Calculated properties

Calculations on orthorhombic Pd2GeSi [Pmc2_1, no. 26] with PET-OMAD-S (machine-learned potential) yield a V/N of 15.2 Å3/atom.
Calculations on orthorhombic Ba2CaMn3O9 [Cmm2, no. 35] with DFT-r2SCAN yield a net spin moment of 0.60 μ_B/atom.
Calculations on rhombohedral Zn3InGaO6 [R3m, no. 160] (uniaxial [1-100] strain of +1.2%) with DFT-PBEsol yield an electron effective mass of 0.18 m_e. In experiments on unstrained Zn3InGaO6 (R-3m), the electron mass is 0.2 m_e (Seebeck coefficient against carrier density).
Calculations on a 2D form of Nb3SnSe2S6 (+3% in-plane biaxial strain) with DFT-PBE yield an E_strain of 15.41 meV/atom and an average in-plane stress (tensile positive) of 2.105 N/m.